Computed values

rSCAN run on tetragonal zirconium germanate (ZrGeO₄) (I-4m2) finished: volume per atom = 12.4 A^3/atom; vs measured: ZrGeO4 (I41/a): volume = 10.41 Å³/atom (diffraction)